{"compound": "MgGeO3 (magnesium metagermanate)", "space_group": "C2/m, no. 12", "method": "DD-RSH-CAM with spin-orbit coupling", "calculated band gap [eV]": 7.31, "experimental value": "MgGeO3 (Pbca): optical gap = 5.68 eV (polycrystal, 295 K, diffuse reflectance)"}
{"compound": "MgAu2S2", "space_group": "P-1", "method": "r2SCAN+rVV10", "energy of formation [eV per atom]": -0.67}
{"compound": "KFeTe2", "space_group": "I-42d, no. 122", "method": "r2SCAN+rVV10", "shear modulus [GPa]": 6, "Young's modulus [GPa]": 17}
{"compound": "Ba2La4Al3Ti2WO18", "space_group": "P-3, no. 147", "method": "HSE06", "net moment [μB per atom]": 0.10}
{"compound": "FeTaO4 (iron orthotantalate)", "space_group": "Cm, no. 8", "system": "(010) face", "method": "r2SCAN", "surface energy [J/m²]": 1.12}
{"compound": "PbHfO4", "space_group": "P2/c, no. 13", "method": "r2SCAN", "volume [Å³ per atom]": 15.0}
{"compound": "SiB20P20", "space_group": "I4_1md, no. 109", "method": "r2SCAN", "energy of formation [eV per atom]": -0.46}
{"compound": "BaNi2Cu2Au2ZnSn2", "space_group": "R-3m, no. 166", "method": "r2SCAN", "density [g/cm³]": 9.42, "energy above competing phases [meV/atom]": 161, "cohesive energy [eV/atom]": 3.62, "states at Fermi level [per eV per atom]": 0.37}